First-principles data

According to optB86b-vdW, ZrVRu2 (space group P4/mmm, No. 123) has a DOS within ~0.2 eV of E_F of 1.247 states/eV per atom and an average electron speed at the Fermi level of 2.261 10⁵ m/s. At the PET-OMAD-S (machine-learned potential) level, TaNb2 (space group Cmcm, No. 63) shows a minimum optical phonon frequency ω_min at the Γ point (imaginary modes negative) of 76.60 cm^-1. At the GLLB-SC level, Sc2InN3 (space group Immm) (at 15 GPa) shows a theoretical E_g^dir of 3.240 eV. At the PBEsol level, BAl3P3As (space group Pm, No. 6) shows a minimum optical phonon frequency ω_min at the Γ point (imaginary modes negative) of 72.13 cm^-1. According to PBEsol, MgLi2SiTe4 (space group I-42m, No. 121) has a Hill shear modulus of 10.03 GPa, a Young's modulus (Voigt–Reuss–Hill average) of 26.96 GPa, an elastic modulus C11 of 41.54 GPa, an elastic modulus C12 of 28.52 GPa and an elastic modulus C13 of 22.58 GPa. At the SG4 level, rhombohedral LaAlO3 (space group R-3c) (-1.5% biaxial strain in the (0001) plane) shows a theoretical bandgap energy of 3.8 eV. Experiment gives unstrained LaAlO3 (R-3c) a band gap of 5.6 eV (single crystal, optical measurement). According to PET-MAD-S 1.6+D3(BJ) (machine-learned potential), Ga8Sb3As5 (space group I-4m2) has an average κ_L at 300 K of 22.90 W/(m K), an in-plane (⊥ c) lattice thermal conductivity at 300 K of 22.82 W/(m K), a κ_ph ∥ c at 300 K of 23.06 W/(m K) and an average κ_L at 300 K (isotopically pure) of 23.30 W/(m K). At the HSE06 level, LiIO3 (space group Pmn21, No. 31) shows a theoretical E_g^dir of 4.256 eV and a median energy of optical transitions of 8.087 eV. According to PBEsol, Mg2CuAlSe4 (space group I-42m, No. 121) (+3% (100) biaxial strain) has a minimum optical phonon frequency ω_min at the Γ point (imaginary modes negative) of 64.85 cm^-1. At the BEEF-vdW level, Y3HfZr2P6 (space group C2/m, No. 12) shows a volume of 20 Å³/atom. According to r2SCAN, CaMg2CdO4 (space group Cmmm) (+1.5% biaxial strain in the (001) plane) has a largest Mg–ligand distance in the first coordination shell of 2.303 Å and a strain perpendicular to the (001) plane of -0.921 %. At the r2SCAN+D3(BJ) level, C2HgN2S2 (space group P21/c, No. 14) shows a minimum optical phonon frequency ω_min at the Γ point (imaginary modes negative) of 20.42 cm^-1. At the SevenNet-l3i5 (machine-learned potential) level, TiNbMoCo (space group F-43m) shows a longitudinal sound speed in the polycrystalline material of 5.053 km s⁻¹, a polycrystalline transverse sound velocity of 2.018 km s⁻¹ and an elastic Debye temperature θ_D of 274.6 K. At the r2SCAN level, Sr2CuZn (space group R3m, No. 160) (remark: without LO-TO splitting) shows a top zone-centre optical mode of 168 cm^-1. According to HSE06, YZnPO (space group R-3m, No. 166) has a minimum optical phonon frequency ω_min at the Γ point (imaginary modes negative) of 91.24 cm^-1. At the PBEsol level, MoPt2 (space group I4/mmm, No. 139) shows a volume of 15 Å³/atom. Measurements on MoPt2 (Immm) find a volume of 14.77 Å³/atom (diffraction). According to SCAN+rVV10, Sr2SnPbSi (space group Pm, No. 6) (+2.4% (010) biaxial strain) has a DOS within ~0.2 eV of E_F of 0.469 states/eV per atom. According to r2SCAN, Pt3Au6ZnHg2 (space group Cmm2, No. 35) (-2% (100) biaxial strain) (remark: without LO-TO splitting) has a top zone-centre optical mode of 170 cm^-1. According to PBEsol, Al2B4N3P3 (space group C222) (+3% uniaxial strain along [100]) has a minimum optical phonon frequency ω_min at the Γ point (imaginary modes negative) of 169.2 cm^-1, an average κ_L at 300 K of 22.64 W/(m K) and an average κ_L at 300 K (isotopically pure) of 22.80 W/(m K). At the r2SCAN level, Al5B2P2As5 (space group R3m) shows a lattice parameter a of 3.800 Å, a lattice parameter c of 65.91 Å, a density ρ of 3.584 g/cc and an average nearest-neighbor distance of 2.279 Å. According to MS-B86bl, Mo2MnVPt4 (space group Cmmm, No. 65) (remark: doubtful) has a theoretical bandgap energy of 0.0 eV. According to r2SCAN+SOC, NbInPb (space group Cmcm, No. 63) has a volume of 22 Å³/atom. According to revTPSS, Ti2VC3 (space group P-3m1, No. 164) has a volume of 10 Å³/atom. At the r2SCAN+D3(BJ) level, BiSb3SeTe5 (space group Pm, No. 6) (remark: doubtful: the gap is so narrow that the bands may be inverted) shows an electron band mass of 0.11 m₀.